{"formula": "ordered Ga0.25Al0.75N", "sg": "P3m1, trigonal", "xc": "HSE06@PBE", "calculated bandgap [eV]": 4.71, "expt.": "Ga0.25Al0.75N (alloy, wurtzite, P63mc): band gap = 5.25 eV (film, 300 K, deep-UV photoluminescence)"}
{"formula": "GaVO4", "sg": "Cmmm", "case": "at 15 GPa", "xc": "GW (G₀W₀@PBE)", "calculated bandgap [eV]": 1.56}
{"formula": "alpha-lithium oxide", "case": "biaxially strained by +3.6% in the (110) plane, cell otherwise fixed", "xc": "GW (G₀W₀@PBE)", "calculated bandgap [eV]": 7.08, "expt.": "unstrained Li2O (Fm-3m): band gap = 8.0 eV (single crystal)"}
{"formula": "TiWO4", "sg": "Cmmm, orthorhombic", "case": "at 7.5 GPa", "xc": "DFT (PBEsol)", "calculated bandgap [eV]": 0.00}
{"formula": "Ga3Sc2YN6", "sg": "C2, monoclinic", "xc": "DFT (LDA)", "calculated bandgap [eV]": 1.34}
{"formula": "Hf2SnBaO6", "sg": "Pmm2, orthorhombic", "xc": "PBE0@PBE", "calculated bandgap [eV]": 4.91}
{"formula": "ordered Mg0.75Hg0.25S0.25Te0.75", "sg": "Pmm2, orthorhombic", "case": "ε_[100] = +1%, uniaxial", "xc": "PBE0+D3(BJ)-ATM", "calculated bandgap [eV]": 2.64}
{"formula": "ordered Ga0.25Al0.75P0.75As0.25", "sg": "Cm, monoclinic", "xc": "GLLB-SC", "calculated bandgap [eV]": 2.51}